{"formula": "Fe4Co4SiGe3", "sg": "P-1, triclinic", "xc": "HSE12s", "largest spin moment on one atom [μB]": 3.249}
{"formula": "H2MnO2", "sg": "C2/m, monoclinic", "case": "ε_biax = -3% in the (001) plane", "xc": "LDA+U", "largest spin moment on one atom [μB]": 4.489, "measured": "unstrained H2MnO2 (trigonal, P-3m1): ordered moment = 4.9 μB (for Mn, 4.2 K)"}
{"formula": "VInF3", "sg": "Pm-3m, cubic", "xc": "HSE06", "largest spin moment on one atom [μB]": 2.698, "median energy of the optical transitions [eV]": 8.007}
{"formula": "Ba2CoZnO2S2", "sg": "P3m1, trigonal", "case": "+3.6% biaxial strain parallel to (0001), zero out-of-plane strain", "xc": "LAK", "largest spin moment on one atom [μB]": 2.568}
{"formula": "LaCrCl2F4", "sg": "I4/mmm, tetragonal", "case": "AFM, alternating (001) planes", "xc": "r2SCAN+rVV10", "largest spin moment on one atom [μB]": 2.530, "energy relative to the ferromagnetic start [meV per Cr atom]": 1.35}
{"formula": "lanthanum vanadite", "sg": "C2/m, monoclinic", "xc": "r2SCAN", "largest spin moment on one atom [μB]": 1.498, "measured": "LaVO3 (distorted perovskite, Pnma): ordered moment = 1.3 μB (for V, neutron scattering)"}
{"formula": "triuranium octoxide", "sg": "Cmmm, orthorhombic", "case": "relaxed from Cmmm", "xc": "optB86b-vdW+U", "largest spin moment on one atom [μB]": 1.061}
{"formula": "MnZnF4", "sg": "P1, triclinic", "xc": "PBEsol", "remark": "not the ground state", "largest spin moment on one atom [μB]": 4.330, "energy relative to the Pnc2 order [meV/atom]": -0.017}
{"formula": "BaOsSbO6", "sg": "P312, trigonal", "xc": "r2SCAN", "largest spin moment on one atom [μB]": 2.136, "median energy of the optical transitions [eV]": 7.430}
{"formula": "CdCoO2", "sg": "P4/mmm, tetragonal", "xc": "HSE06", "largest spin moment on one atom [μB]": 2.754}
{"formula": "BaMnSb2", "sg": "P4/nmm, tetragonal", "case": "constrained to the SrMnSb2 lattice", "xc": "r2SCAN", "largest spin moment on one atom [μB]": 4.200, "measured": "BaMnSb2 (I4/mmm): ordered moment = 3.95 μB (for Mn, at 4 K, by neutron diffraction, on a single crystal)"}
{"formula": "TiRhCoGe", "sg": "R3m", "case": "+1.6% biaxial strain in the (0001) plane", "xc": "MS1", "largest spin moment on one atom [μB]": 1.582}
{"formula": "EuSrTi2O6", "sg": "I-42m, tetragonal", "xc": "HSE06", "largest spin moment on one atom [μB]": 6.625}
{"formula": "H4FeO2Br2", "sg": "C2/m, monoclinic", "case": "udud magnetic order", "xc": "r2SCAN", "largest spin moment on one atom [μB]": 3.625, "energy relative to the parallel start [meV per Fe atom]": 5.819}
{"formula": "BaMoAsO6", "sg": "P-31m", "xc": "HSE06", "largest spin moment on one atom [μB]": 0.820}
{"formula": "PbOsF6", "sg": "R-3, rhombohedral", "xc": "HSE06", "largest spin moment on one atom [μB]": 1.241}
{"formula": "HoIn2O4Cl", "sg": "P4/mmm", "case": "on the lattice of HoBi2O4Cl", "xc": "HSE06", "largest spin moment on one atom [μB]": 3.962}
{"formula": "Cs4CrSe4", "sg": "I-42m, tetragonal", "case": "constrained to the Cs4CrTe4 lattice", "xc": "MS2", "largest spin moment on one atom [μB]": 1.902}
{"formula": "zinc pyrovanadate", "sg": "C2/c, monoclinic", "xc": "PBE+U", "largest spin moment on one atom [μB]": 0.000}
{"formula": "UCu2P2O10", "sg": "C2/m", "xc": "PBEsol+U+D3(BJ)", "largest spin moment on one atom [μB]": 0.609}
{"formula": "SrCo2NiF8", "sg": "P2/m", "xc": "HISS", "remark": "not the ground state", "largest spin moment on one atom [μB]": 2.732}
{"formula": "CaFeAs2O6", "sg": "R3, rhombohedral", "xc": "PBEsol+SOC", "largest spin moment on one atom [μB]": 3.855, "largest orbital moment on one atom, in size [μB]": 0.017}
{"formula": "gaspéite (nickel carbonate)", "xc": "SCAN", "remark": "not the ground state", "largest spin moment on one atom [μB]": 1.717, "measured": "ordered moment = 1.9 μB (for Ni, at 4.5 K, by neutron diffraction, on a powder)"}
{"formula": "ScFeO3", "sg": "P4mm, tetragonal", "xc": "rev-vdW-DF2", "largest spin moment on one atom [μB]": 3.658, "median energy of the optical transitions [eV]": 4.269, "measured": "ScFeO3 (R3c): ordered moment = 3.71 μB (for Fe, 5 K, neutron powder diffraction)"}